Zr3S2Se4 in P-3m1, +2% (0001) biaxial strain by r2SCAN+D3(BJ) => theoretical minimum direct energy gap 1.077 eV
KSrSb in F-43m by rSCAN => theoretical band-gap energy 1.68 eV
Ag2LiMg4 in R-3m, constrained to the Mg4PdAg2 lattice by DFT-PBEsol => electrical resistivity at 300 K 5.8 micro-ohm cm
ordered Cd0.4Hg0.2Zn0.4Te in R3m by DFT-PBEsol (remark: doubtful) => average lattice thermal conductivity at 300 K 2.334 W m⁻¹ K⁻¹, lattice thermal conductivity in the c direction at 300 K 1.521 W m⁻¹ K⁻¹, κl,avg (300 K, no isotope scattering) 2.363 W m⁻¹ K⁻¹
NbLiTe2 in P6_3/mmc by optB88-vdW => minimum optical phonon frequency ω_min at the Γ point (imaginary modes negative) 35.26 cm^-1
Mo5PtAl2 in P-4m2 by DFT-r2SCAN => volumetric mass density 9.928 g cm⁻³, average nearest-neighbor distance ⟨dNN⟩ 2.535 Å, cell length a 4.883 Å, c 5.112 Å, ⟨dNN⟩ (Pt site, 14-fold coordination) 2.883 Å
epsilon-Hf3N2 by rVV10 => minimum optical phonon frequency ω_min at the Γ point (imaginary modes negative) 90.97 cm^-1
BNbO4 in F-43m by DFT (LDA) => ε∞ (isotropic average) 2.864, directionally averaged long-wavelength refractive index 1.692, refractive index difference ne − no 0.000
MoHfGe4 in C2/m by PBEsol+DMFT => maximum PM-phase persistent d-shell moment 0.049 μB, largest equal-time local magnetic moment of any d shell 1.744 μB, quasiparticle mass enhancement 1/Z 1.030
HgGa4P4Te in R3m by DFT-HSE06 => V/N 22.7 Å3/atom
Ba4Ga4AlSi3 in I-42m by DFT-r2SCAN => ΔHf -0.35 eV per atom
V2ZnO6 in C2 by DFT-HSE06 (remark: doubtful: this method may have relaxed the cell to another structure than the given one) => theoretical minimum direct energy gap 4.126 eV [experiment: V2ZnO6 (C2/m): smallest direct gap 2.6 eV (powder, diffuse reflectance)]
NiW in Pmma by DFT-PBEsol => near-Fermi-level density of states (DOS, window half-width ≈ 0.2 eV) 0.814 states/eV per atom, ⟨vF⟩ 3.512 10⁵ m/s
Bi2PdBaO6 in R3 by r2SCAN+D3(BJ)-ATM => ΔHf -1.39 eV per atom
TlLi2PBr6 in R-3 by DFT-r2SCAN (remark: without LO-TO splitting) => maximum zone-center phonon frequency (no LO-TO splitting) 327 cm^-1
Pd7Ir in Fm-3m by PET-MAD-S 1.6 (machine-learned potential) => compression modulus 209 GPa
ordered GaAs0.2Sb0.8 in Cm by r2SCAN+SOC (remark: doubtful: it includes the strain energy of another functional's geometry) => ΔHf -0.26 eV per atom
Al2In4PSb5 in P3m1 by PBEsol+D3(BJ) => ΔHf 0.00 eV per atom
CdZn5S4Te2 in Cm by MACE-MPA-0 (machine-learned potential) => Voigt–Reuss–Hill shear modulus 22.93 GPa, Hill Young's modulus EH 60.16 GPa, frequency of the highest optical mode at Γ in the computed cell 280.3 cm^-1, Zn3S2Te–Cd3S2Te mixing energy (Imm2 endmembers as reference) 10.94 meV atom⁻¹, Poisson's ratio (Hill) 0.312, longitudinal sound velocity vl (polycrystalline) 4.194 km s⁻¹
AlRuTaTi in Pmmm by DFT-PBEsol => ΔHf -0.36 eV per atom
Pt2RhTa3 in P4/mmm by PET-OMat-S (machine-learned potential) => elastic constant C44 126.5 GPa, Poisson's ratio (Hill) 0.314, longitudinal sound velocity vl (polycrystalline) 4.504 km s⁻¹, aggregate shear-wave velocity VS 2.348 km s⁻¹, elastic-constant Debye temperature TD 308.8 K
NaBaAs in F-43m by PET-OMat-S (machine-learned potential) => minimum optical phonon frequency ω_min at the Γ point (imaginary modes negative) 125.3 cm^-1, average lattice thermal conductivity at 300 K 1.343 W m⁻¹ K⁻¹, κl,avg (300 K, no isotope scattering) 1.344 W m⁻¹ K⁻¹
FeNi4 in Immm by DFT-r2SCAN (remark: without LO-TO splitting) => maximum zone-center phonon frequency (no LO-TO splitting) 280 cm^-1
CrRu in Pm-3m by DFT-r2SCAN => V/N 13.4 Å3/atom